Calculated properties

According to hybrid DFT (HSE06), V5Na3O14 in P31m has a calculated minimum direct band gap of 3.70 eV.

According to DFT (r2SCAN), ZnHgAsO4 in P-1 has a magnetization M of 0.00 μ_B/atom.

According to hybrid DFT (HSE06), BiKO2 in C2/c has a calculated electronic band gap of 2.59 eV.

Experimentally, Li2ZrF6 (P-31m) has a volume of 11.12 Å³/atom (diffraction). According to DFT (r2SCAN), lithium hexafluorozirconate in C2/c has a cell volume per atom of 10.2 Å^3/atom.

At the r2SCAN+rVV10 level, Y2RuI2 in P21/m (no spin) shows a volumetric mass density of 5.89 g/cm3, a cohesive energy (E_coh) of 4.58 eV atom⁻¹ and a total DOS at the Fermi energy of 0.092 per eV per atom.

According to DD-r2SCANH, BeK4P2 in R-3m has an offset of the lowest direct gap above the band gap computed with DD-r²SCANH of 0.04 eV.

At the r2SCAN+rVV10, averaged at 300 K level, Al2CaP2 in P6_3/mmc shows an average hole effective mass of 0.27 m₀.

In the lab, K2SiF6 (Fm-3m) shows a refractive index of 1.3391 (I1_1 type, at 589 nm). According to HSE06, on the structure from r2SCAN+rVV10, of the electrons alone, at long wavelengths, cubic potassium fluorosilicate in Fm-3m has a HSE06 refractive index of 1.366 and a birefringence Δn calculated with HSE06 of 0.000.